Task: estimate the r2SCAN+rVV10 result for PdBa8N2 (space group C2/m).
Answer: magnetisation 0.009 T and spin polarisation at Fermi level -6 %

Task: estimate the r2SCAN result for Mg3Cu8Ag (space group P3m1).
Answer: reflectance (450 nm) 67 %, reflectance (550 nm) 72 %, reflectance (633 nm) 80 % and reflectance (650 nm) 82 %

Q: What does r2SCAN give for fluorite-type Al2Pt (space group Fm-3m)?
A: The energy of formation is -0.97 eV/atom.
Experiment gives it a formation enthalpy of -252 kJ/mol (quoted from the de Boer and Pretorius compilations).

Q: What does r2SCAN give for InIr4Ti3 (space group P4/mmm)?
A: The permittivity at 633 nm (ε1) is 16 and the permittivity at 633 nm (ε2) is 24.

Task: estimate the r2SCAN+U+rVV10 result for RbCuCl3 (space group C2/c).
Answer: volume 24.7 Å³/atom
Measurements on RbCuCl3 (Pbcn) find a volume of 25.63 Å³/atom (diffraction).

Q: What does r2SCAN give for AlCe2Ge6 (space group C2/m)?
A: The volume is 21.4 Å³/atom.

Q: What does r2SCAN give for Pd2CaSb2 (space group P4/nmm)?
A: The energy of formation is -0.75 eV/atom.

Q: What does r2SCAN give for Pt2Ag2O7 (space group Fd-3m)?
A: The interband ε2 (3 eV) is 3.8 and the interband ε2 (5 eV) is 6.8.